Formula; Space group; Case; Functional; Result; expt.
L12-ordered Fe3Pt; -; -; DFT-PBE; volume 13.1 Å³/atom; volume 12.97 Å³/atom (diffraction)
TaNbMoP3; P-6; -; DFT-PBEsol; resistivity times mean free path, ρλ (along c) 14.80 10⁻¹⁶ Ω m²; -
SrHfSe3; Pm-3m; -; LAK; "elastic constant C44 25.84 GPa; Poisson's ratio (Hill average) 0.295; longitudinal speed of sound in a polycrystal 4.336 km/s; transverse speed of sound in a polycrystal 2.338 km/s; elastic Debye temperature 253.8 K"; -
HfZrN2; C2/m; +1.5% uniaxial strain along [001]; PET-MAD-S 1.6 (machine-learned potential); "energy relative to the unstrained cell 3.664 meV/atom; uniaxial stress, positive in tension 6.464 GPa"; -